Computed values

formula & space group & system & functional & result & experimental value \\
\hline
Na1 S1 Sc1 Te1 & Cc, monoclinic & - & r2SCAN & density 3.662 g/cm³; mean distance to the nearest neighbour 2.683 Å; lattice constant a 8.513 Å; lattice constant b 11.44 Å; lattice constant c 5.740 Å; β of the conventional cell 132.4 ° & - \\
Sc4PAs3 & Cmmm & +3% uniaxial strain along [010] & r2SCAN & density of states within about 0.2 eV of the Fermi level 0.103 states/eV per atom; energy relative to the unstrained cell 9.790 meV/atom; uniaxial stress, positive in tension 4.968 GPa & - \\
tantalum monoarsenide (TaAs) & I4$_1$md, tetragonal & - & MACE-MPA-0 (machine-learned potential) & lowest optical phonon at the zone centre (negative if imaginary) 112.5 cm⁻¹ & - \\
Sr3AlO & Pm-3m & - & LAK & density of states within about 0.2 eV of the Fermi level 0.838 states/eV per atom & - \\
WPd$_4$ intermetallic & I4/m, tetragonal & - & PBEsol & elastic constant C33 334.2 GPa; elastic constant C44 133.5 GPa; Drude plasma energy (mean over directions) 3.918 eV; Drude plasma energy (in the basal plane) 3.778 eV; Drude plasma energy (along c) 4.184 eV; resistivity times mean free path, ρλ (mean over directions) 11.43 10⁻¹⁶ Ω m² & - \\
La2Fe2Al2C & C2/m & +1.6% biaxial strain in the (001) plane & HSE12s & calculated band gap 0.00 eV & - \\
A15 trivanadium silicide & Pm-3n, cubic & - & r2SCAN-L & volume 12.9 Å³ per atom & volume 13.24 Å³/atom (diffraction) \\
Ge1 Mo1 O4 & I4$_1$md, tetragonal & - & PBEsol & elastic constant C13 151.5 GPa; elastic constant C33 518.2 GPa; elastic constant C44 117.5 GPa; highest zone-centre vibration of the computed cell 707.8 cm⁻¹; largest spin moment on one atom 0.955 μB; Poisson's ratio (Hill average) 0.289 & - \\
As1 F6 In1 V1 & P3, trigonal & cell parameters taken from VInSbF$_6$ & N12-SX & magnetic moment 0.33 μB per atom & - \\
LuAuF6 & R-3 & - & HSE06 & density of states within about 0.2 eV of the Fermi level 0.743 states/eV per atom & - \\
ScZr$_4$Zn intermetallic & Cmmm, orthorhombic & - & r2SCAN & density of states within about 0.2 eV of the Fermi level 1.087 states/eV per atom & - \\
calcium magnesium dioxide (CaMgO$_2$) & Pmmn, orthorhombic & +0.8% biaxial strain parallel to (001) & rigid-ion Morse (force field) & volume 11.8 Å³ per atom & - \\